Calculated properties

Compound & Space group & System & Method & Remark & Result & experimental value \\
\hline
HfOSe & P4/nmm, No. 129 & - & hybrid DFT (HSE06) & - & calculated band-gap energy 1.65 eV & - \\
TaPO & P21/c & - & DFT (r2SCAN) & - & D(E) averaged from about 0.4 eV below to about 0.4 eV above E_F 0.318 states/eV per atom & - \\
1T-VS2 & P-3m1 & - & HSE12 & - & maximum atom-resolved spin moment 1.184 μ_B & - \\
HfSiO4 & I41/amd & +3% shear strain between [110] and [001] & DFT (r2SCAN) & without LO-TO splitting & ω_max(Γ) 1034 cm-1 & unstrained HfSiO4 (I41/amd): highest zone-centre phonon 1018 cm⁻¹ (Raman spectroscopy) \\
monoclinic Ga2O3 & - & biaxially strained by +3% in the (010) plane & PET-OMAD-S (machine-learned potential) & - & mean atomic volume 11.1 A^3/atom & unstrained Ga2O3 (C2/m): volume 10.44 Å³/atom (273 K, diffraction) \\
ScRhCu2 & P4/mmm, No. 123 & - & DFT (LDA) & - & lowest Γ-point phonon frequency excluding acoustic modes (imaginary reported as negative) 165.1 cm-1 & - \\
Cd2Zn6S5Se3 & P3m1, No. 156 & - & DFT-PBEsol & - & orientationally averaged effective hole mass (harmonic average) 0.377 m_0; isotropic shear modulus μ (Hill approximation) 25.52 GPa; polycrystalline Young's modulus (Hill) 67.98 GPa; elastic stiffness c11 102.6 GPa; elastic stiffness c12 50.57 GPa & - \\
trigonal Se & P3121 & -2.25% biaxial strain in the (10-10) plane, other dimensions held & r2SCAN+D3(BJ) & without LO-TO splitting & ω_max(Γ) 232 cm-1 & unstrained Se (chain-structured selenium, P3121): highest zone-centre phonon 236 cm⁻¹ (powder, Raman spectroscopy) \\
LuGaTe3 & Cmc21, No. 36 & - & HSE06+D3(BJ) & - & calculated band-gap energy 0.94 eV & - \\
MgZn3S3Se & Amm2, No. 38 & biaxially strained by -1% in the (001) plane & DFT-PBEsol & - & mean atomic volume 20.7 A^3/atom & - \\
CaReF6 & R-3, No. 148 & biaxially strained by +1% in the (11-20) plane & DFT-PBEsol & - & maximum atom-resolved spin moment 1.702 μ_B; strain energy 0.364 meV/atom; mean in-plane normal stress in the tension-positive convention 0.496 GPa & - \\
Mg2Y2LuIn & P-3m1, No. 164 & (0001) in-plane biaxial strain of +1.5%, no out-of-plane cell relaxation & DFT-PBEsol & - & D(E) averaged from about 0.2 eV below to about 0.2 eV above E_F 0.843 states/eV per atom; strain energy 5.004 meV/atom; mean in-plane normal stress in the tension-positive convention 2.023 GPa & - \\
Zn4SSeTe2 & I-42m, No. 121 & - & DFT-PBEsol & - & elastic stiffness c33 81.03 GPa; elastic stiffness c44 35.73 GPa; largest normal-mode wavenumber at the simulation cell's Brillouin-zone center 278.9 cm-1; Poisson's ratio (Voigt–Reuss–Hill average) 0.302; longitudinal wave speed c_L in a polycrystal 4.199 km/s; v_t (polycrystal) 2.237 km/s & - \\
K4AuCl3 & Pm-3m & - & BEEF-vdW & - & mean atomic volume 35.6 A^3/atom & - \\
In3NAsSb & P3m1, No. 156 & uniaxial strain ∥ [1-100]: +0.5% & HSE12 & - & calculated band-gap energy 0.00 eV & - \\
CuInSnTe3Se & P1 & - & PET-OMAD-S (machine-learned potential) & - & mean atomic volume 30.0 A^3/atom & - \\
TaPd & P4/nmm, No. 129 & biaxially strained by +1.5% in the (001) plane & r2SCAN+rVV10 & - & mean atomic volume 16.5 A^3/atom & - \\
FeAu5 & Cmmm, No. 65 & same cell size and shape as PdAu5 & DFT (LDA) & - & net magnetization 0.52 Bohr magnetons per atom & - \\
Nb5Ir & Cmmm & - & PET-OMat-S (machine-learned potential) & - & mean atomic volume 17.5 A^3/atom & - \\
BaScLiSSe2 & Cmcm, No. 63 & - & vdW-DF3-opt1 & - & mean atomic volume 22.8 A^3/atom & - \\
AlB2-type MnB2 & - & - & EV93 & - & calculated band-gap energy 0.00 eV & band gap 0 eV (a metal, no gap) \\
Nb2BAs & P63/mmc, No. 194 & - & DFT-PBEsol & - & bulk elastic modulus 205 GPa & - \\
LiZrIrSn & F-43m & - & vdW-DF-cx & - & lowest Γ-point phonon frequency excluding acoustic modes (imaginary reported as negative) 157.1 cm-1 & - \\
KPSSe2 & Immm, No. 71 & - & DFT (r2SCAN) & - & ΔE_f -0.68 eV/atom & - \\
PdGe & P213, No. 198 & - & rMS-RPBEl & doubtful: the average over energy may be far from the value at the Fermi level itself, and can even change the other way & D(E) averaged from about 0.2 eV below to about 0.2 eV above E_F 0.304 states/eV per atom & - \\
MgO & P3m1 & - & QSGW & - & calculated smallest valence-to-conduction band gap at the same k-point 7.656 eV & MgO (Fm-3m): band gap 8.0 eV (probably optical gap) \\
GeSi11 & P3m1, No. 156 & - & GFN1-xTB (tight binding) & - & mean atomic volume 22.2 A^3/atom & - \\
YAgSeS & P3m1, No. 156 & 1/1 superlattice & DFT (r2SCAN) & - & density ρ 5.179 g cm⁻³; mean nearest-neighbour (NN) spacing 2.653 Å; a-axis length 4.093 Å; lattice parameter c 6.803 Å; S–neighbour distance averaged over the 4 closest atoms 2.681 Å; Se–neighbour distance averaged over the 4 closest atoms 2.756 Å & - \\
Cd8S7O & P3m1, No. 156 & - & WC & - & mean atomic volume 23.6 A^3/atom & - \\
ZrGa2Ge & I4/mmm, No. 139 & - & DFT-PBEsol & - & bulk elastic modulus 107 GPa & - \\
PdPbBr6 & R-3m, No. 166 & - & DFT (LDA) & doubtful: it includes the strain energy of another functional's geometry & ΔE_f -0.73 eV/atom & - \\
AlVW & P3m1, No. 156 & - & DFT (LDA) & - & D(E) averaged from about 0.2 eV below to about 0.2 eV above E_F 0.468 states/eV per atom; Fermi-surface average of v_F 3.569 10⁵ m/s & - \\